DFT results

- WZrS3Te in P-6m2: MACE-MPA-0 (machine-learned potential) (remark: doubtful: it includes the strain energy of another functional's geometry) enthalpy of formation -0.78 eV/atom
- ordered Sn0.5Ge0.5S in #123: PET-OMat-S (machine-learned potential) enthalpy of formation -0.28 eV/atom
- ScLaTiAlO6 in #146: r2SCAN (remark: doubtful: it includes the strain energy of another functional's geometry) enthalpy of formation -3.44 eV/atom
- ScAgF4 in #166: PBE enthalpy of formation -2.88 eV/atom
- HfSiO4 in #115: MACE-MPA-0+D3(BJ) (machine-learned potential) enthalpy of formation -2.89 eV/atom [measured: HfSiO4 (I41/amd): formation enthalpy -2050 kJ/mol, or -3.542 eV/atom (powder, 298 K, drop solution calorimetry)]
- CuTlSSe in #25: PET-MAD-S 1.6 (machine-learned potential) enthalpy of formation -0.32 eV/atom
- BP in #194: PBE (remark: doubtful: it includes the strain energy of another functional's geometry) enthalpy of formation 0.77 eV/atom [measured: BP (phase not stated): formation enthalpy -27.6 kcal/mol (298 K, crystalline, fluorine bomb calorimetry)]
- YScLa2O6 in #164: PBEsol enthalpy of formation -3.23 eV/atom
- CdCo2As2O8 in Fddd: PBE+U enthalpy of formation -1.54 eV/atom
- BaBi2V2O9 in #36: PBE+U enthalpy of formation -2.29 eV/atom
- CaAu2Cd in #225: optB88-vdW enthalpy of formation -0.64 eV/atom
- delta′-NbN in #194, initially P63/mmc: LDA (remark: doubtful: it includes the strain energy of another functional's geometry) enthalpy of formation -1.75 eV/atom [measured: NbN (ε, hexagonal, P63/mmc): formation enthalpy -236.6 kJ/mol]
- Cs2PdI6 in #139: PBE enthalpy of formation -0.92 eV/atom
- CdZrH6 in #166: PET-OMAD-S (machine-learned potential) enthalpy of formation -0.04 eV/atom
- HfSiC2 in #186: LDA enthalpy of formation -0.05 eV/atom
- Mg2In3As3 in #99: PBEsol enthalpy of formation -0.02 eV/atom
- ordered In0.4Ga0.6As in #160: MACE-MPA-0 (machine-learned potential) enthalpy of formation -0.28 eV/atom
- BiScO3 in #167: PBEsol enthalpy of formation -2.39 eV/atom
- ordered Zr0.25Hf0.75Si0.5Ge0.5 in #6: PBEsol enthalpy of formation -0.84 eV/atom
- LaI2, two-dimensional (2D) nanosheet: MACE-MPA-0 (machine-learned potential) enthalpy of formation -1.59 eV/atom
- ordered BiSbSe1.5Te1.5 in #12: MACE-MPA-0 (machine-learned potential) enthalpy of formation -0.28 eV/atom
- GeSnO2 in P4mm: LDA enthalpy of formation -1.40 eV/atom
- Sr2MoNbO6 in P4/mmm: LDA enthalpy of formation -3.05 eV/atom
- GeSc4Te7 in #164: rev-vdW-DF2 enthalpy of formation -1.00 eV/atom
- YCoNi4 in #65: PBEsol enthalpy of formation -0.27 eV/atom
- WTa3S7Se in #156: LDA (remark: doubtful: it includes the strain energy of another functional's geometry) enthalpy of formation -1.12 eV/atom
- MgY4ScOs2 in #166: PBE enthalpy of formation -0.04 eV/atom
- Ge2ScGaTe5 in P3m1: r2SCAN (remark: doubtful: it includes the strain energy of another functional's geometry) enthalpy of formation -0.43 eV/atom
- SnGeSi2O8 in Pm: rSCAN (remark: doubtful: it includes the strain energy of another functional's geometry) enthalpy of formation -2.30 eV/atom
- wurtzite CuCl in P63mc: PET-MAD-S 1.6 (machine-learned potential) enthalpy of formation -0.56 eV/atom [measured: CuCl (cubic, F-43m): formation enthalpy -136 kJ/mol (298 K)]
- HgCr4O7 in C2/c: PBE+U enthalpy of formation -1.71 eV/atom
- AlGaNAs in #8, Cm configuration, 56% heteroatomic pairs: r2SCAN enthalpy of formation -0.44 eV/atom